compound & space group & case & theory & remark & atomic volume [Å³/atom] & expt. \\
\hline
ordered Sn$_{0.25}$Ge$_{0.125}$Si$_{0.625}$ & P3m1 & (0001) plane strained biaxially by -0.8% & PET-OMat-S (machine-learned potential) & - & 24.1 & - \\
Cs$_6$OTeS & P3m1 & - & optPBE-vdW & - & 40.7 & - \\
MoCo2 & Cmcm & - & HSE06 & - & 11.6 & - \\
Ni2CuAl3 & P-3m1 & - & mBEEF & - & 11.9 & - \\
zinc germanium diphosphide & C222 & - & vdW-DF3-opt2 & - & 19.9 & ZnGeP2 (I-42d): volume 20.05 Å³/atom (diffraction) \\
KLaTi$_2$O$_6$ & P4/mmm & - & mBEEF & - & 12.0 & - \\
Ti4NbS5Se5 & P3m1 & - & rVV10 & - & 21.1 & - \\
BaZnOTe & Cmcm & - & r²SCAN & - & 23.7 & - \\
AlInSSe$_2$ & Cc & - & r²SCAN & - & 26.9 & - \\
ordered Mg$_{0.5}$Zn$_{0.5}$SnSb$_2$ & I$\bar{4}$ & 4.5 GPa & GAM & - & 32.2 & - \\
HfPt$_8$ & I4/mmm & - & GGA-PBEsol & - & 15.4 & - \\
ZrVAg & P4/nmm & - & r2SCAN-L & - & 18.0 & - \\
Cd5ZnSSe5 & R3 & -0.5% biaxial strain in the (0001) plane & Stillinger-Weber (force field) & - & 26.1 & - \\
rock-salt BaO & Fm-3m & - & r²SCAN & - & 21.3 & - \\
ordered SnTeS$_{0.25}$Se$_{0.75}$ & Cm & - & rVV10 & - & 29.1 & - \\
W$_3$Cu$_2$ & I4/mmm & - & mBEEF & - & 14.0 & - \\
Mo$_3$Cu & Immm & - & optB88-vdW & - & 15.1 & - \\
CuCrSe2 & R3m & at 10 GPa & LDA & - & 16.4 & CuCrSe2 (R3m) at ambient pressure: volume 18.89 Å³/atom (diffraction) \\
CuAu-I ordered InGaAs2 & P-4m2 & +1% uniaxial strain along [001] & GGA-PBEsol & - & 25.5 & - \\
γ-titanium monoaluminide & P4/mmm & - & r²SCAN & - & 16.1 & - \\
LaScPt$_2$Zn & I$\bar{4}$m2 & (001) plane strained biaxially by +1.5% & HSEsol & - & 20.6 & - \\
gallium(III) antimonide & P4$_2$/mnm & - & GGA-PBEsol & - & 30.2 & - \\
ordered TiS$_{1.25}$Te$_{0.75}$ & P3m1 & - & r2SCAN+D3(BJ) & - & 22.3 & - \\
Cu$_2$InAuSn$_2$ & P$\bar{4}$m2 & - & BLYP & - & 22.9 & - \\
ordered Cd$_{0.75}$Hg$_{0.25}$Te & R3m & +1.5% strain applied along the [1$\bar{1}$00] axis & r²SCAN & - & 35.5 & - \\
Hf$_6$NiGe$_2$ & P$\bar{6}$2m & - & PET-OMat-S (machine-learned potential) & - & 19.1 & - \\
Y$_2$CuAgSe$_4$ & Cm & - & MACE-MPA-0 (machine-learned potential) & - & 25.3 & - \\
BaMgO$_2$ & P4/nmm & - & r²SCAN & - & 15.0 & - \\
Ti$_2$TaW$_5$ & C2/m & (001) plane strained biaxially by +1.5% & EAM (force field) & - & 16.8 & - \\
ScLu2AlO6 & C2/m & - & GGA-PBEsol & - & 11.0 & - \\
PbGeAs2 & I-42d & - & PET-MAD-S 1.6 (machine-learned potential) & doubtful: it relaxed to a cell whose proportions differ from the given one's by over 8% & 26.8 & - \\
wurtzite zinc monoselenide & - & (10$\bar{1}$0) plane strained biaxially by -3% & r2SCAN+D4 & - & 21.7 & unstrained ZnSe (P63mc): volume 22.39 Å³/atom (diffraction) \\